formula; space group; case; expt.; functional; remark; result
cubic InNi2Ti; Fm-3m; biaxially strained by +1.5% in the (001) plane, cell otherwise fixed; -; DFT (PBEsol); -; computed electronic band gap 0.00 eV
trigonal TiZrBa2S6; P-3m1; -; -; DFT (PBE); doubtful: it includes the strain energy of another functional's geometry; formation enthalpy -1.72 eV/atom
orthorhombic Ti2CN; Pmm2; -0.8% axial strain in the [010] direction; -; r2SCAN meta-GGA; -; "length of lattice vector a 2.683 Å; length of lattice vector b 2.951 Å; c 5.156 Å; mass density 4.953 g cm⁻³; ⟨d_NN⟩ 2.170 Å; minimum first-shell distance around C 2.169 Å"
trigonal ordered MoS1.5Te0.5; P3m1; -0.5% axial strain in the [11-20] direction; -; rVV10; -; "length of lattice vector a 3.305 Å; c 12.87 Å; mass density 5.686 g cm⁻³; ⟨d_NN⟩ 2.495 Å; minimum first-shell distance around Mo 2.434 Å; longest Mo–neighbour distance in the first coordination sphere 2.743 Å"
WC-type NbN; -; -; NbN (hexagonal epsilon, P63/mmc): bulk modulus 373 GPa (ceramic, 300 K, ultrasonic measurements); PET-MAD-S 1.6 (machine-learned potential); -; bulk elastic modulus 252 GPa
3C-RuBaO3; -; -; -; HSE06 hybrid DFT; -; largest local magnetic moment (spin contribution) 1.128 Bohr magnetons
InGa3Al2P6; Cm; -; -; DFT (PBE); -; "minimum first-shell distance around Al 2.346 Å; longest Al–neighbour distance in the first coordination sphere 2.413 Å"
tetragonal SnTiCaSrO6; P4mm; -; -; DFT (PBEsol); -; formation enthalpy -2.74 eV/atom
cubic TiPbO3; -; Pm-3m starting model; TiPbO3 (macedonite, P4mm): formation enthalpy -1198.7 kJ/mol, or -2.4847 eV/atom (298.15 K); DFT (PBEsol); -; formation enthalpy -2.38 eV/atom
rhombohedral PdNi; R-3m; -; -; SevenNet-0 (machine-learned potential); -; formation enthalpy 0.07 eV/atom
LuScTa2O8; Cm; -; -; SevenNet-0 (machine-learned potential); without LO-TO splitting; highest optical phonon frequency at Γ 913 cm-1
tetragonal BiAsO4; I-4; -; BiAsO4 (P21/c): volume 13.35 Å³/atom (diffraction); DFT (PBEsol); -; cell volume per atom 23.6 Å³ per atom
GaAl3P4; Cm; on the lattice of GaAl3As4; -; GLLB-SC; -; computed E_g (direct) 2.973 eV
AsMnO3; I4mm; -; -; rev-vdW-DF2; -; formation enthalpy -1.23 eV/atom
Hf2SnS3Se3; -; sheet; -; SCAN; doubtful; electron affinity 5.52 eV
orthorhombic CuBaF4; Cmc21; -2% axial strain in the [001] direction; unstrained CuBaF4 (Cmc21): volume 14.46 Å³/atom (diffraction); PET-OMAD-S (machine-learned potential); -; cell volume per atom 14.0 Å³ per atom
monoclinic GeSiN2O; Cc; +1% axial strain in the [010] direction; -; HSE06@PBE; -; computed electronic band gap 5.40 eV
monoclinic PtHfS4; P2/m; +1% (100) biaxial strain; -; PBE+D3(BJ); without LO-TO splitting; highest optical phonon frequency at Γ 343 cm-1
monoclinic VTaO5; Pm; P = 5 GPa; -; GW (G₀W₀@PBE); -; computed electronic band gap 1.92 eV
hexagonal TaSiC2; P63mc; -; -; r2SCAN meta-GGA; -; electronic density of states near the Fermi level (within about 0.2 eV) 0.314 states/eV per atom
hexagonal Tl2La; P63/mmc; -; -; DFT (PBE); -; computed electronic band gap 0.00 eV
AgCrZrS4; P2/m; -; -; DFT (PBE); -; mean first-shell distance ⟨R⟩ for the S site 2.583 Å
tetragonal perovskite TiBaO3; -; -4.5% strain along [001], no Poisson relaxation; unstrained TiBaO3 (tetragonal, P4mm): smallest direct gap 3.13 eV (single crystal, 298 K, from k^2 extrapolation, optical absorption edge); GLLB-SC; -; computed E_g (direct) 4.009 eV
HfTaC2; P4/mmm; -; -; TPSS; -; "electronic density of states near the Fermi level (within about 0.2 eV) 0.268 states/eV per atom; mean Fermi speed 8.073 10⁵ m/s"